First-principles data

Ge2SbScTe5 (space group P3m1) by HSE06 -> calculated smallest direct gap 0.624 eV
W₃Mo₂ (space group Fmmm) by PBE -> density of states within about 0.2 eV of the Fermi level 0.543 states/eV per atom
TiNiSi (space group P-62m) by SevenNet-0 (machine-learned potential) -> lowest optical phonon at the zone centre (negative if imaginary) 129.0 cm⁻¹
CdPbP₂ (space group R3m) by PBEsol -> density of states within about 0.2 eV of the Fermi level 0.196 states/eV per atom, mean Fermi velocity 3.996 10⁵ m/s
PbS, sheet by HSE06@PBE -> calculated band gap 2.32 eV
Zn₃S₂Te (space group P3m1), -2% biaxial strain parallel to (0001) by HSEsol -> calculated band gap 1.14 eV
In₂SeS (space group Pm) by HSE06@PBE -> calculated smallest direct gap 1.177 eV
Sn₄S₇Se (space group R3m), uniaxial [1-100] strain of -0.75% by PBE -> energy relative to the unstrained cell 0.294 meV/atom, uniaxial stress, positive in tension -0.464 GPa
SiO₂ (space group Ima2) by HSE06@PBE -> calculated band gap 7.35 eV [lab value: SiO2 (amorphous, fused silica): band gap 9.0 eV (298 K)]
rutile SnO2 (space group P42/mnm), +2% biaxial strain in the (001) plane, other dimensions held by rigid-ion Morse (force field) -> lowest optical phonon at the zone centre (negative if imaginary) 166.2 cm⁻¹
Hf₂IrAgSn₂ (space group R3m) by LDA -> lowest optical phonon at the zone centre (negative if imaginary) 74.91 cm⁻¹
BiSb₃Se₃Te₃, isolated sheet, +3% in-plane uniaxial strain perpendicular to the shortest lattice vector, other dimensions fixed by HSE06@PBE -> calculated band gap 1.05 eV
Al2PAs (space group P3m1), +1% uniaxial strain along [11-20] by HSEsol -> calculated smallest direct gap 2.861 eV
HfSn3O8 (space group P-4m2) by PBE -> volume 11.8 Å³ per atom
cubic perovskite SrVO₃, spin polarization neglected by r2SCAN -> volume 11.3 Å³ per atom [lab value: SrVO3 (Pm-3m): volume 11.33 Å³/atom (diffraction)]
WCrSe₄ (space group P-6m2), shear strain of +3% between the [1-100] and [0001] directions by rev-vdW-DF2 -> energy relative to the unstrained cell 0.857 meV/atom, shear stress 0.450 GPa